Simulation summary

At the GGA-PBEsol level, K2Au2TiSe4 in C222 shows a V/N of 26 Å³/atom. According to PET-OMAD-S+D3(BJ) (machine-learned potential), Cl in Cmce (at 3 GPa) has a V/N of 20 Å³/atom. Measurements on Cl (Cmce) at ambient pressure find a volume of 29.05 Å³/atom (diffraction). At the GGA-PBEsol level, vanadium monotelluride (VTe) in Cmcm, #63 ((001) in-plane biaxial strain of +2%) shows a V/N of 21 Å³/atom. In experiments on unstrained VTe (P63/mmc), the volume is 20.61 Å³/atom (diffraction). According to r²SCAN, intermetallic SrBaBi in I4/mmm, #139 has a V/N of 41 Å³/atom. According to r2SCAN+D3(BJ), the titanium tin sulfide Ti₄SnS₁₀ in C2/m, #12 ((001) in-plane biaxial strain of +1.2%) has a V/N of 20 Å³/atom. According to GGA-PBEsol, the hafnium titanium vanadium nitride HfTiV₂N₄ in Pmm2, #25 has a V/N of 9 Å³/atom. At the HSE level, the yttrium copper arsenide Y₂Cu₄As₅ in I4/mmm, #139 (uniaxial strain ∥ [110]: +0.8%) shows a V/N of 18 Å³/atom. According to GGA-PBEsol, ScTiTaO6 in P-31c has a V/N of 11 Å³/atom. According to LDA, Au2Al2C3 in R3m (at 1.5 GPa) has a V/N of 13 Å³/atom. At the SevenNet-0 (machine-learned potential) level, the sodium barium cadmium antimonide NaBaCdSb in F-43m, #216 shows a V/N of 33 Å³/atom. At the GGA-PBEsol level, Sc3RuIr2Ga3 in P-62m shows a V/N of 16 Å³/atom. According to GGA-PBEsol, MnFe4Pt3 in Pmm2 (remark: not the ground state; doubtful) has a V/N of 13 Å³/atom. According to GFN1-xTB (tight binding), Cu4CdHgI8 in Amm2 has a V/N of 33 Å³/atom. At the rev-vdW-DF2 level, CaFS₂Sb in P4/nmm, #129 shows a V/N of 20 Å³/atom. According to PET-OMat-S (machine-learned potential), HfV6Mn2 in C2/m has a V/N of 14 Å³/atom. According to r²SCAN, the hafnium aluminum fluoride HfAl₂F₈ in C2/m, #12 ((010) in-plane biaxial strain of +2%) has a V/N of 14 Å³/atom. At the MACE-MPA-0+D3(BJ) (machine-learned potential) level, 4H-stannic sulfide in P6₃mc, #186 (uniaxial strain ∥ [11-20]: -1%) shows a V/N of 22 Å³/atom. According to LDA, Lu2TeS in P63/mmc has a V/N of 22 Å³/atom. According to MACE-MPA-0 (machine-learned potential), the vanadium ruthenium molybdenum nitride VRu₂MoN₄ in P3m1, #156 has a V/N of 9 Å³/atom. According to r2SCAN+SOC, the copper indium bismuth selenide CuIn₂BiSe₂ in I-4m2, #119 has a V/N of 29 Å³/atom. At the HSE level, CdAl2O4 in R3m shows a V/N of 11 Å³/atom. At the MACE-MPA-0 (machine-learned potential) level, 2H-ScCuO2 in P63/mmc (-0.75% uniaxial strain along [0001]) shows a V/N of 13 Å³/atom. Experimentally, unstrained ScCuO2 (P63/mmc) has a volume of 12.78 Å³/atom (11 K, diffraction). At the r2SCAN+D3(BJ) level, C₂HgN₂Se₂ in P2₁/c, #14 (uniaxial strain ∥ [010]: -1%) shows a V/N of 21 Å³/atom. According to GGA-PBEsol, the titanium cobalt selenide Ti₄CoSe₈ in C2/m, #12 has a V/N of 19 Å³/atom. According to PET-OMat-S (machine-learned potential), AlC₂GeMo₄ in P-6m2, #187 has a V/N of 13 Å³/atom. According to SevenNet-0 (machine-learned potential), intermetallic SrIrNi in Imma, #74 has a V/N of 18 Å³/atom. At the rVV10 level, C2I4O2Pt2 in C2/c (-1.6% biaxial strain in the (010) plane) shows a V/N of 28 Å³/atom. According to PET-MAD-S 1.6 (machine-learned potential), ClCu₃I₂ in Imm2, #44 has a V/N of 24 Å³/atom. According to r²SCAN, the niobium tungsten oxide Nb₇W₆O₃₀ in P3, #143 has a V/N of 13 Å³/atom. At the r²SCAN level, C₂Nb₂SiTa₂ in R3m, #160 ((0001) in-plane biaxial strain of +1.2%) shows a V/N of 14 Å³/atom. According to r²SCAN, monoclinic ZrO2 in P21/c (-4.5% uniaxial strain along [001]) has a V/N of 11 Å³/atom. When unstrained ZrO2 (P21/c) is measured, the volume is 11.70 Å³/atom (diffraction). At the MACE-MPA-0+D3(BJ) (machine-learned potential) level, Li4H16Sb3PC4O12 in P1 shows a V/N of 12 Å³/atom.